In3P2Sb (P3m1, no. 156) was studied in PBE, where its volume equals 30 Å³/atom.
Within PBE+U, MnSeO3F (P21/c) is found to have a volume of 13 Å³/atom.
Within PBEsol, Fe3Co3Si2 (R3m, no. 160) is found to have a volume of 11 Å³/atom.
Within PET-OMat-S (machine-learned potential), Cu2CoNi (Fm-3m, no. 225) (at p = 6 GPa) is found to have a volume of 11 Å³/atom.
WC-type TaAs (ε_biax = -1.5% in the (0001) plane) was studied in optB88-vdW, where its volume equals 17 Å³/atom.
Within PBEsol, NbGeC2 (P3m1, no. 156) is found to have a volume of 13 Å³/atom.
ZrMoC2 (R-3m) was studied in PBE, where its volume equals 11 Å³/atom.
Within PET-OMat-S (machine-learned potential), MoSiC2 (P3m1, no. 156) is found to have a volume of 12 Å³/atom.
Experimentally, unstrained LaNi5 (P6/mmm) has a volume of 14.42 Å³/atom (diffraction). Within PBEsol, CaCu5-type LaNi5 (P6/mmm, no. 191) (ε_biax = +1.5% in the (11-20) plane) is found to have a volume of 14 Å³/atom.
Within PET-OMAD-S (machine-learned potential), InAl3N4 (Cm) is found to have a volume of 12 Å³/atom.
Within rev-vdW-DF2, Al8Te2Se3S3 (Cm) (-0.75% biaxial strain in the (100) plane) is found to have a volume of 25 Å³/atom.
WTiO4 (Cmmm, no. 65) was studied in PBEsol, where its volume equals 11 Å³/atom.
Within PBE+U, ErMn2F8 (I-42m) is found to have a volume of 13 Å³/atom.
YScAl2N4 (P2/m, no. 10) (ε_biax = -1.5% in the (001) plane) was studied in LDA, where its volume equals 10 Å³/atom.
PtNi3GeSi3 (Pm, no. 6) was studied in PET-OMAD-S (machine-learned potential), where its volume equals 13 Å³/atom.
Within MACE-MPA-0 (machine-learned potential), Mg3Zn5S8 (Pm) is found to have a volume of 21 Å³/atom.
As measured, SnO2 (P42/mnm) has a volume of 11.91 Å³/atom (diffraction). Within PBEsol, rutile SnO2 (P42/mnm, no. 136) is found to have a volume of 12 Å³/atom.
In the lab, unstrained Si3N4 (P63/m) shows a volume of 10.42 Å³/atom (diffraction). Within GFN1-xTB (tight binding), spinel Si3N4 (ε_biax = +1.6% in the (001) plane) is found to have a volume of 9 Å³/atom.
Within RPBE, NaSnP (P63mc, no. 186) (ε_biax = +1% in the (10-10) plane) is found to have a volume of 28 Å³/atom.
Within PET-OMat-S (machine-learned potential), CuSn2 (I4/mmm, no. 139) is found to have a volume of 22 Å³/atom.
As measured, AuI (P42/ncm) has a volume of 32.48 Å³/atom (diffraction). AuI (P63mc, no. 186) was studied in PBEsol+U, where its volume equals 32 Å³/atom.
Within GFN1-xTB (tight binding), ordered In0.75Al0.25N (Pc, no. 7) is found to have a volume of 16 Å³/atom.
Experiment gives unstrained Si2N2O (Cmc21) a volume of 11.76 Å³/atom (diffraction). Within LDA, sinoite (Si2N2O) (-2.4% axial strain in the [100] direction) is found to have a volume of 12 Å³/atom.
ordered KCl0.75Br0.25 (Pmmm, no. 47) (ε_biax = +2.4% in the (010) plane) was studied in LDA, where its volume equals 26 Å³/atom.